Calculated properties

1. TeSe₂ (P4₃2₁2, No. 96), neutral Se-on-Te antisite, 24-atom cell: DFT-r2SCAN calculated widest gap near the Fermi level 0.630 eV, calculated gap between filled and empty levels 0.630 eV
2. ordered K₁.₅Na₀.₅Te (P4̄m2, No. 115): DFT-PBE mean electron effective mass 0.28 m_e
3. gallium monosulfide (GaS), 2D form: PBE+D3 electron affinity 3.79 eV
4. Mg₂TiGeO₆ (R3, No. 146): DFT-PBEsol volume 9.9 Å³/atom
5. BiSbS3 (P-1), neutral Sb vacancy, 30-atom cell: PBE+D3(BJ) mean outward shift of the defect site's first shell of neighbours 0.101 Å, largest shift of a host atom 0.287 Å
6. CrTaO4 (Cmmm), (100) surface, 9.7 Å film: DFT-PBEsol work function 4.84 eV
7. orthorhombic antimony(III) selenide, 2D form, 2 layers: PBE0@PBE ionization energy 5.67 eV; vs measured: Sb2Se3 (orthorhombic, Pbnm setting, Pnma): ionisation energy 5.13 eV ((100) face, XPS valence band edge and secondary electron cut-off)
8. SnSi₂Ge₃ (P3m1, No. 156), neutral vacant Ge site (next to 4 Si), 24-atom cell: DFT-r2SCAN density of states within about 0.4 eV of the Fermi level 0.214 states/eV per atom
9. ordered Cd₀.₂Zn₀.₈Se(112̄0) surface (R3m, No. 160), 4.1 Å film: PET-OMat-S (machine-learned potential) surface energy 0.21 J/m2
10. ordered Mg₀.₈Zn₀.₂O, (100) surface slab, about 13 Å thick ({211} on the underlying cubic axes): HSE06@PBE calculated band gap 1.78 eV
11. MoVS₄ (Pmma, No. 51): PBE+D3(BJ) lattice constant a 11.73 Å, lattice constant b 3.143 Å, lattice constant c 5.457 Å, density 4.540 g/cm³, mean distance to the nearest neighbour 2.351 Å, mean spacing of the layers 5.867 Å
12. modified-fluorite ruthenium oxide(110) surface, 3.4 Å film: DFT-PBE work function 5.16 eV; vs measured: RuO2 (tetragonal, P42/mnm): work function 5.2 eV
13. GaAl₅Sb₆ (Cm, No. 8), neutral vacant Sb site (site 6 of 6), 36-atom cell, from the pure elements: DFT-PBEsol (remark: doubtful) formation energy 3.17 eV
14. c-boron monophosphide, Si-for-P substitution, 1 in 27: B3LYP calculated widest gap near the Fermi level 1.996 eV, calculated gap between filled and empty levels 0.000 eV; vs measured: undoped BP (adamantine, F-43m): band gap 2.0 eV (300 K)
15. ordered HgSe₀.₅Te₀.₅(112̄0) surface (P3m1, No. 156), 8.8 Å film: RPBE+D3(BJ) calculated smallest direct gap 1.067 eV
16. Ga2CS (R3m), neutral Ga vacancy (4-fold site), 28-atom cell: DFT (LDA) (remark: doubtful: the moment doesn't fit the electron count, so bands are partly filled on this k-mesh) net spin moment of the cell 0.778 μB, largest spin moment on one atom 0.213 μB
17. 1T-HfSe2 (P-3m1), sheet, 5 layers: PBE+D3(BJ) ionization energy 5.43 eV
18. CsKPdCl₄ (Imma, No. 74): DFT-PBEsol (remark: doubtful) hole mass (harmonic mean over directions) 4.188 m_e
19. orthorhombic NiGe (Pnma), (010) surface, 5.2 Å film: DFT-PBE mean distance to the nearest neighbour 2.330 Å, distance between the film's outermost nuclei 3.347 Å, shortest distance between two atoms 2.326 Å
20. L11 CoPt(112̄0) surface (R3̄m, No. 166), 8.1 Å film: DFT-PBE density of states within about 0.2 eV of the Fermi level 1.256 states/eV per atom, spin polarisation near the Fermi level -74.99 %, largest spin moment on one atom 2.067 μB
21. SbNbS₄ (P2/m, No. 10), 2D form, 3 layers: PBE+D3(BJ) calculated band gap 0.00 eV
22. HfSnGe₂Si₂N₈ (Pm, No. 6): PET-MAD-S 1.6 (machine-learned potential) elastic Debye temperature 373.2 K
23. ε-Ag₃Sn: DFT-r2SCAN (remark: doubtful: it includes the strain energy of another functional's geometry) formation energy 0.02 eV/atom; vs measured: formation enthalpy -16.7 kJ/mol (ε, 298 K, nominal composition Ag0.744Sn0.256, tin solution calorimetry)
24. Al3As2Sb (P3m1), (11-20) surface, 10.3 Å film: DFT-PBEsol ionization energy 5.06 eV
25. Mg₂Be₄P₃N(010) surface (Cm, No. 8), 5.3 Å film: HSE06@PBE calculated band gap 1.48 eV
26. HfTa3C4 (Pm-3m), neutral Ta-on-Hf antisite, 32-atom cell, from the pure elements: DFT-PBE (remark: doubtful) formation energy 0.74 eV
27. Ga₂AlP₂Sb, (112̄0) surface slab, about 8 Å thick (on the ordered crystal's own axes), with Bi for the outermost Sb: DFT-PBE electron affinity 3.75 eV
28. AgSbSeTe (P3m1), I substituting for Se, under -2% of biaxial strain in the (0001) plane, 1 in 9: SCAN (remark: doubtful: it includes the strain energy of another functional's geometry) substitution energy 0.29 eV
29. rock-salt titanium mononitride(110) surface, 10.4 Å film: PW91 work function 2.81 eV; vs measured: TiN (Fm-3m): work function 4.7 eV
30. ordered NbWS₂Te₀.₅Se₁.₅, 2D form: DFT-PBEsol work function 5.69 eV
31. BaMg₂N₂, (110) surface slab, about 11 Å thick (on the ordered crystal's own axes): DFT-r2SCAN density of states within about 0.2 eV of the Fermi level 0.061 states/eV per atom
32. lanthanum lutetium oxide (LaLuO₃) (P3m1, No. 156), (112̄0) surface, 7.5 Å film: HSE06@PBE ionization energy 5.50 eV